tetragonal zircon BiVO4 (space group I41/amd), +2.25% uniaxial strain along [001] by PBEsol => mean atomic volume 14.3 Å³ per atom; vs measured: unstrained BiVO4 (I41/amd): volume = 14.63 Å³/atom (diffraction)
Ti2IrGa3 (space group R-3m, #166) by r2SCAN => mean atomic volume 15.2 Å³ per atom
CsVAs2S7 (space group C2) by r2SCAN => mean atomic volume 27.7 Å³ per atom
Re3VS6Se2 (space group P3m1, #156) by rVV10 => mean atomic volume 19.0 Å³ per atom
In2BiTe (space group P4/mmm, #123) by HISS => mean atomic volume 29.7 Å³ per atom
ZrAu3 (space group Pmmn, #59), under biaxial strain of -1.5% in the (010) plane by r2SCAN => mean atomic volume 18.1 Å³ per atom
HfZrB4 (space group P6/mmm, #191), under biaxial strain of -3% in the (10-10) plane by PET-OMat-S (machine-learned potential) => mean atomic volume 9.6 Å³ per atom
HfGeSi2O8 (space group I-4m2, #119) by LAK => mean atomic volume 10.2 Å³ per atom
platinum ditelluride (space group P-3m1, #164), under biaxial strain of +1% in the (0001) plane by PET-OMat-S (machine-learned potential) => mean atomic volume 26.2 Å³ per atom; vs measured: unstrained PtTe2 (P-3m1): volume = 24.43 Å³/atom (diffraction)
Ni3Sb (space group I4/mmm, #139) by HSE06 => mean atomic volume 12.5 Å³ per atom; vs measured: Ni3Sb (Pmmn): volume = 13.02 Å³/atom (diffraction)
SrBaO4 (space group C2/m, #12) by r2SCAN => mean atomic volume 15.3 Å³ per atom
Al5PSb4 (space group R3m, #160) by r2SCAN => mean atomic volume 27.6 Å³ per atom